DFT results

Crystal  Symmetry  System  Method  Remark  Result  experimental value
Hg2SSe  P3m1  +1.5% uniaxial strain along [0001], other dimensions held  Stillinger-Weber (force field)  -  E(ε) − E(0) 1.758 meV atom⁻¹; longitudinal stress in uniaxial tension (+) or compression (−) 1.389 GPa  -
YNbO4  P-4m2  pressurized to 15 GPa  SCAN  -  atomic volume 10.8 A^3/atom  YNbO4 (C2/c) at ambient pressure: volume 12.36 Å³/atom (diffraction)
perovskite CsCdF3  -  -  GGA-PBEsol  -  lowest optical phonon frequency at Γ (imaginary shown as negative) 77.22 cm⁻¹  -
Mg4SSe3  R3m  -  GGA-PBE  -  heat of formation -1.29 eV atom⁻¹  -
Ir3Ni3Cd8  C2/m  +2.4% equibiaxial strain in (010)  GGA-PBEsol  -  electronic density of states near the Fermi level (within about 0.4 eV) 0.776 states/eV per atom  -
rutile GeO2  -  (001) biaxial strain, ε_∥ = +2%, ε_⊥ = 0  revTPSS  -  E(ε) − E(0) 1.331 meV atom⁻¹; avg. in-plane stress (+ = tension) 8.688 GPa  -
spinel MgRh2O4  Fd-3m  -3% uniaxial strain along [001]  HSE06@PBE  doubtful: the step to a band edge, which was taken from another method's bands, may not hold here  computed energy gap 2.85 eV  -
LiAgB2Si2  P-3m1  pressurized to 3 GPa  BLYP  -  atomic volume 14.0 A^3/atom  -
Ga3AlO6  R-3  -  GGA-PBE  -  density 5.650 g/cm^3; average nearest-neighbor distance 1.924 Å; lattice constant a 5.002 Å; lattice parameter c 27.04 Å  -
NaCuB2Te4  I422  at 2 GPa  GGA-PBEsol  -  atomic volume 20.5 A^3/atom  -
NbVO4  Pmn21  +0.75% uniaxial strain along [010]  GGA-PBE  -  computed energy gap 0.00 eV  -
SrHf7  Pmm2  +0.75% biaxial strain in the (001) plane  BLYP  -  atomic volume 25.1 A^3/atom  -
NbVO5  Cm  +6.75% [010]/[100] shear strain  r²SCAN  doubtful  harmonic average of the effective mass of holes over crystal directions 1.979 m0  -
CaSrTi2O6  Fm-3m  -  SevenNet-0 (machine-learned potential)  -  heat of formation -3.15 eV atom⁻¹  -
Si4GeSn3  R3m  -1.6% equibiaxial strain in (0001)  PET-MAD-S 1.6 (machine-learned potential)  -  E(ε) − E(0) 4.961 meV atom⁻¹; avg. in-plane stress (+ = tension) -1.970 GPa  -
Bi8Te9  R-3m  +2.25% equibiaxial strain in (0001)  PET-MAD-S 1.6+D3(BJ) (machine-learned potential)  -  E(ε) − E(0) 4.801 meV atom⁻¹; avg. in-plane stress (+ = tension) 0.959 GPa  -
HfSiO4  P-3m1  pressurized to 2 GPa  GGA-PBEsol  -  computed minimum direct band gap 4.144 eV  -
Cd4Mg2S3Se3  P3m1  -  revTPSS  -  electron band mass 0.15 m0  -
InGaAl2O6  R3  -  mBJ  -  electron band mass 0.37 m0  -
InGa3S4  P3m1  keeping the InGa3Se4 lattice  HSE06@PBE  -  computed minimum direct band gap 1.360 eV  -
Pt  -  +1.6% equibiaxial strain in (001)  revTPSS  -  electronic density of states near the Fermi level (within about 0.2 eV) 1.764 states/eV per atom; mean Fermi velocity ⟨v_F⟩ 4.285 10⁵ m/s  -
La2In  P63/mmc  +1% biaxial strain in the (0001) plane  MACE-MPA-0 (machine-learned potential)  -  atomic volume 32.9 A^3/atom  -
FeCo2CSn  P4/mmm  -  GGA-PBE  doubtful  electronic density of states near the Fermi level (within about 0.2 eV) 0.630 states/eV per atom  -
Ga3AsP2O12  C2  -0.8% equibiaxial strain in (001)  r²SCAN  -  lattice constant a 8.567 Å; cell parameter along the b axis 4.854 Å; lattice parameter c 11.26 Å; density 3.816 g/cm^3; average nearest-neighbor distance 1.624 Å; min. O–1NN distance 1.528 Å  -